Crystal	Space group	System	Theory	Remark	Result	measured
Y2FeSbO7	Imma	-	r2SCAN	-	incompressibility 187 GPa	-
strontium nickel antimonide (SrNi2Sb2)	I4/mmm	(001) surface, spin-unpolarized	r2SCAN	-	vacuum work function 2.36 eV	-
La3Zn3Ge2SbO14	P321	-	a fit to the RPA's screening (on r2SCAN's bands)	-	reciprocal screening length 1.40 Å⁻¹	-
cesium hexafluorohafnate	P-3m1	-	r2SCAN0	-	mean atomic volume 19.5 Å3/atom	volume = 19.65 Å³/atom (diffraction)
calcium hafnium oxide (Ca2Hf3O8)	C2/m	-	r2SCAN, of the electrons alone, at long wavelengths	-	refractive index n 1.897; double refraction 0.186	-
cerium iron boride (Ce4Fe3B6)	R-3m	-	r2SCAN	-	mean atomic volume 13.8 Å3/atom	-
copper zinc vanadium oxide (Cu3ZnV4O14)	P1	-	r2SCAN+U	without scattering by spins	lattice thermal conductivity along the a axis at 300 K from the Boltzmann transport equation with r2SCAN+U 1.51 W m⁻¹ K⁻¹; lattice thermal conductivity along the b axis at 300 K (BTE, r2SCAN+U) 1.46 W m⁻¹ K⁻¹; lattice thermal conductivity along the c axis at 300 K (BTE, r2SCAN+U) 1.87 W m⁻¹ K⁻¹; largest eigenvalue of κ_lat (r2SCAN+U, phonon BTE, T = 300 K) 1.88 W m⁻¹ K⁻¹; average κL at 300 K without isotope scattering (r2SCAN+U, phonon BTE) 1.56 W m⁻¹ K⁻¹	-
Bi2Ga4O9	Pbam	(010) surface	r2SCAN	-	E_vac − E_VBM 5.93 eV	-